At the DFT-PBEsol level, CoCuAl2 (space group P4/mmm) shows a density of states within about 0.2 eV of the Fermi energy of 0.461 states/eV per atom, an average electron speed at the Fermi level of 4.874 10⁵ m/s, a near-EF spin polarization of 1.73 % and a largest atomic spin magnetic moment of 0.369 Bohr magnetons.
According to DFT-PBE, trigonal BaCd2Sb2 (space group P-3m1) (remark: doubtful) has a density of states within about 0.2 eV of the Fermi energy of 0.031 states/eV per atom.
At the DFT (LDA) level, trigonal ZrSi3C2Ge2 (space group P3m1) (at 10 GPa) shows a density of states within about 0.2 eV of the Fermi energy of 0.310 states/eV per atom.
According to DFT-PBE, B2 NiAl has a density of states within about 0.2 eV of the Fermi energy of 0.428 states/eV per atom, an average electron speed at the Fermi level of 7.198 10⁵ m/s, a Voigt–Reuss–Hill shear modulus of 70.71 GPa, a Young's modulus E in the Hill approximation of 184.8 GPa, an elastic modulus C11 of 203.2 GPa and an elastic modulus C12 of 137.9 GPa. Measurements on it find a shear modulus of 71.5 GPa (polycrystal, 295 K), a Young's modulus of 188 GPa (B2, polycrystal, 298 K, stoichiometric), a C11 of 204.6 GPa (single crystal) and a C12 of 143.2 GPa (single crystal).
According to AM05, tetragonal PbGa4 (space group P4/nbm) has a density of states within about 0.2 eV of the Fermi energy of 0.453 states/eV per atom.
According to DFT-PBEsol, AgMoO3 (space group Pm-3m) (remark: doubtful) has a density of states within about 0.2 eV of the Fermi energy of 0.237 states/eV per atom.
According to TPSS, trigonal Ge3SiC2 (space group P3m1) (at 0.5 GPa) has a density of states within about 0.2 eV of the Fermi energy of 0.277 states/eV per atom.
At the DFT-PBE level, FeCo2Ni (space group P4/mmm) (+0.5% biaxial strain in the (100) plane) shows a density of states within about 0.2 eV of the Fermi energy of 0.880 states/eV per atom, an average electron speed at the Fermi level of 3.143 10⁵ m/s, a near-EF spin polarization of -59.76 % and a largest atomic spin magnetic moment of 2.645 Bohr magnetons.
According to PBE+D3(BJ), hexagonal MgGeN2 (space group P-6m2) (remark: doubtful) has a density of states within about 0.2 eV of the Fermi energy of 0.090 states/eV per atom.
According to r²SCAN+rVV10, trigonal W2MoCrN4 (space group P-3m1) (-3% axial strain along [0001] at fixed cross-section) (remark: doubtful: the average over energy may be far from the value at the Fermi level itself, and can even change the other way) has a density of states within about 0.2 eV of the Fermi energy of 0.418 states/eV per atom.
At the DFT-PBEsol level, tetragonal W6RhPt (space group P4/mmm) ((001) plane strained biaxially by +2%, remaining dimensions unchanged) shows a density of states within about 0.2 eV of the Fermi energy of 0.931 states/eV per atom, a strain-induced change in total energy of 23.75 meV/atom and a mean biaxial stress (tension positive) of 12.11 GPa.
At the DFT-r2SCAN level, rhombohedral TiNbNi4Al2 (space group R-3m) shows a density of states within about 0.2 eV of the Fermi energy of 0.799 states/eV per atom.
According to optB88-vdW, monoclinic Ti4B3C (space group Pm) ((001) biaxial strain, ε = +1.6%) has a density of states within about 0.2 eV of the Fermi energy of 0.486 states/eV per atom.
According to DFT-PBE, trigonal MoSiC2 (space group P3m1) ((0001) plane strained biaxially by +1.5%, remaining dimensions unchanged) has a density of states within about 0.2 eV of the Fermi energy of 0.461 states/eV per atom, a strain-induced change in total energy of 7.376 meV/atom and a mean biaxial stress (tension positive) of 6.662 GPa.
At the r²SCAN+rVV10 level, orthorhombic Te2O3Se3 (space group Cmm2) (at 4 GPa) shows a density of states within about 0.2 eV of the Fermi energy of 0.580 states/eV per atom.
According to DFT-PBE, trigonal La2Au2GeIn (space group P3m1) (+1% uniaxial strain parallel to [1-100]) has a density of states within about 0.2 eV of the Fermi energy of 0.668 states/eV per atom, a strain-induced change in total energy of 0.469 meV/atom and a uniaxial stress (tension positive) of 0.496 GPa.